DFT results

MoSSe, atomically thin sheet, ΔL/L0 = +1.6% along the in-plane direction orthogonal to a shortest lattice vector, other dimensions clamped | DFT-LDA (remark: doubtful) | electron band mass 0.49 m0
LiFeS2O8 [C2/m, No. 12] | mBJ | maximum local spin moment 4.241 μB [experimental value: LiFeS2O8 (P21/c): ordered moment 4.33 μB (for Fe, 1.85 K, neutron powder diffraction)]
PdIr3Ge2Si2 [Pm, No. 6] | SevenNet-l3i5 (machine-learned potential) | frequency of the lowest Γ-point optical mode (negative values denote imaginary frequencies) 69.61 cm⁻¹
AlGa2Sb3 [P3m1, No. 156] | GW (G₀W₀@PBE) | calculated VBM–CBM gap 0.7 eV
InAlAsBi [R3m, No. 160] | DFT (PBE) (remark: doubtful) | Hill shear modulus 22.21 GPa | isotropic Young's modulus in the Voigt–Reuss–Hill (VRH) scheme 56.82 GPa | elastic stiffness c11 76.39 GPa | elastic stiffness c12 29.59 GPa | elastic stiffness c13 22.22 GPa | elastic stiffness c33 84.87 GPa
SrPbZr2O6 [Pmm2, No. 25] | MACE-MPA-0 (machine-learned potential) | frequency of the lowest Γ-point optical mode (negative values denote imaginary frequencies) 50.23 cm⁻¹
Cd2HfTiO6 [R3, No. 146], biaxially strained by +2% in the (0001) plane, cell otherwise fixed | DFT (PBEsol) | ⟨dNN⟩ 2.038 Å | shortest Cd–X distance (X in the first shell) 2.243 Å | longest Cd bond length in the first coordination shell 2.477 Å
SbBN2 [P3m1, No. 156] | SevenNet-l3i5 (machine-learned potential) | formation energy per atom 0.3 eV atom⁻¹
monoclinic cobalt diantimonide, under uniaxial strain of +1.2% in the [100] direction | SevenNet-0 (machine-learned potential) | mean atomic volume 21 A^3/atom
C [Fd-3m] | HSE06 hybrid DFT | calculated VBM–CBM gap 5.3 eV [experimental value: band gap 5.5 eV (diamond)]
rock-salt ScN [Fm-3m], -2.4% uniaxial strain along [110] | DFT (PBE) | average DOS within approximately ±0.2 eV of the Fermi level 0.023 states/eV per atom | energy relative to the unstrained structure 8.246 meV/atom | stress along the uniaxial loading direction (positive for tension) -9.712 GPa
spinel cobalt orthosilicate, biaxially strained by +3% in the (001) plane | DFT (PBE) (remark: doubtful: the average over energy may be far from the value at the Fermi level itself, and can even change the other way) | average DOS within approximately ±0.4 eV of the Fermi level 0.595 states/eV per atom
CdInAlO4 [R3m] | PBE+D3 (remark: doubtful: the differences between the cells may be largely numerical noise or rounding) | hole effective mass (harmonic mean over directions) 3.006 m0
Ti2MoCN2 [P3m1, No. 156] | DFT (PBEsol) | formation energy per atom -1.2 eV atom⁻¹
W2CoAl5 [P4/mmm, No. 123], under uniaxial strain of +1% in the [100] direction | PW91 | magnetization M 0.2 Bohr magnetons per atom
NaSb [P4/mmm, No. 123], in the NaBi lattice | optB88-vdW | average DOS within approximately ±0.2 eV of the Fermi level 0.430 states/eV per atom | avg. Fermi velocity vF 9.764 10⁵ m/s
Lu4Ti3O12 [R-3, No. 148] | r2SCAN meta-GGA | cell parameter a 5.381 Å | unit-cell edge length c 25.31 Å | theoretical density 8.128 g/cm³ | ⟨dNN⟩ 1.994 Å | shortest Ti–X distance (X in the first shell) 1.925 Å | longest Ti bond length in the first coordination shell 2.015 Å
α-silicon nitride [P31c, No. 159], biaxially strained by -1% in the (0001) plane | HSE06@PBE | calculated VBM–CBM gap 6.3 eV [experimental value: unstrained Si3N4 (P31c): optical gap 5.6 eV (powder, diffuse reflectance edge)]
ordered PdSe0.5S1.5 [Pc, No. 7], biaxially strained by +1.6% in the (001) plane | rev-vdW-DF2 | longest S bond length in the first coordination shell 2.359 Å | lattice strain perpendicular to the (001) planes -0.447 %
PtNi [P-3m1] | r2SCAN meta-GGA (remark: doubtful: it includes the strain energy of another functional's geometry) | formation energy per atom 0.0 eV atom⁻¹ [experimental value: PtNi (P4/mmm): formation enthalpy -19 kJ/mol (298 K, calorimetry)]
Ca2AuN [Fm-3m], at 2.5 GPa | LAK | hole effective mass (harmonic mean over directions) 0.281 m0
In3As2Sb [P2/m, No. 10] | rev-vdW-DF2 | average DOS within approximately ±0.4 eV of the Fermi level 0.520 states/eV per atom
PtNi3GeSi [P3m1, No. 156] | PET-OMat-S (machine-learned potential) | mean atomic volume 12 A^3/atom
delta-TiCu [P4/mmm] | DFT (PBEsol) | average DOS within approximately ±0.2 eV of the Fermi level 1.129 states/eV per atom | avg. Fermi velocity vF 4.060 10⁵ m/s
AgCrS2O8 [C2/m, No. 12] | r2SCAN meta-GGA | calculated lowest unoccupied minus highest occupied band energy on the Brillouin-zone sampling grid (can exceed the band gap, 0 if smaller than 0.1 eV) 1.93 eV
CaSn3O4, atomically thin sheet, in-plane strain: +2%, biaxial | DFT (PBE) (remark: doubtful) | VBM depth below vacuum 5.0 eV
Li7NbO6 [R3] | DFT (PBEsol) | hole effective mass (harmonic mean over directions) 1.201 m0
PbGeSi4N8 [F-43m, No. 216] | DFT (PBEsol) | compression modulus 247 GPa
zinc oxide (ZnO) [F-43m, No. 216] | rigid-ion Morse (force field) (remark: doubtful: it includes the strain energy of another functional's geometry) | ΔE relative to the WZ phase 18.54 meV/atom
YScInN3 [P3m1, No. 156] | WC (remark: doubtful) | hole effective mass (harmonic mean over directions) 0.421 m0
Sr2NbAgO6 [Fm-3m, No. 225] | MACE-MPA-0 (machine-learned potential) | formation energy per atom -2.2 eV atom⁻¹
hafnium monosilicide (HfSi) [Cmmm, No. 65] | r2SCAN meta-GGA | theoretical density 9.816 g/cm³ | ⟨dNN⟩ 2.702 Å | cell parameter a 3.868 Å | cell length b 4.789 Å | unit-cell edge length c 3.773 Å | Hf-site bond length averaged over the 4 nearest neighbours 2.702 Å [experimental value: HfSi (FeB type, Pnma): density 10.27 g/cm³]